{"compound": "PtTe", "space_group": "P63/mmc", "method": "GGA-PBEsol", "remark": "doubtful: it includes the strain energy of another functional's geometry", "ΔE_f [eV atom⁻¹]": -0.14}
{"compound": "HfGe₃Si₂N₈", "space_group": "Pm", "method": "DFT-LDA", "remark": "doubtful: it includes the strain energy of another functional's geometry", "ΔE_f [eV atom⁻¹]": -0.87}
{"compound": "Gd2O3", "space_group": "P6/mmm", "method": "GGA-PBEsol", "ΔE_f [eV atom⁻¹]": -3.36, "expt.": "Gd2O3 (Ia-3): formation enthalpy -1817.1 kJ/mol (298 K)"}
{"compound": "SnBiSbTe₄", "space_group": "R3m", "method": "PET-MAD-S 1.6 (machine-learned potential)", "remark": "doubtful: it includes the strain energy of another functional's geometry", "ΔE_f [eV atom⁻¹]": -0.22}
{"compound": "CoNi₂B₃", "space_group": "C2/m", "method": "r²SCAN", "ΔE_f [eV atom⁻¹]": -0.27}
{"compound": "PdIn₃", "space_group": "P6₃/mmc", "method": "DFT-LDA", "remark": "doubtful: it includes the strain energy of another functional's geometry", "ΔE_f [eV atom⁻¹]": -0.08}
{"compound": "ZnSiN₂", "space_group": "P6̄m2", "method": "PBE+D3(BJ)", "ΔE_f [eV atom⁻¹]": 0.35}
{"compound": "Ni₃Ag₄", "space_group": "I4/mmm", "method": "GGA-PBEsol", "ΔE_f [eV atom⁻¹]": 0.16}
{"compound": "YTaO4", "space_group": "Pmn21", "method": "GGA-PBE", "remark": "doubtful: it includes the strain energy of another functional's geometry", "ΔE_f [eV atom⁻¹]": -3.16, "expt.": "YTaO4 (M' monoclinic, P2/c): formation enthalpy -2067 kJ/mol (powder, 298 K, oxide melt solution calorimetry with literature oxide enthalpies)"}
{"compound": "ordered Sn₀.₁Ge₀.₉", "space_group": "Imm2", "method": "SevenNet-l3i5 (machine-learned potential)", "ΔE_f [eV atom⁻¹]": 0.01}
{"compound": "AgAlSe2", "space_group": "Pm", "method": "GGA-PBE", "remark": "doubtful: it includes the strain energy of another functional's geometry", "ΔE_f [eV atom⁻¹]": -0.22}
{"compound": "Fe₃PtNi₈", "space_group": "Pmmm", "method": "GGA-PBEsol", "ΔE_f [eV atom⁻¹]": -0.10}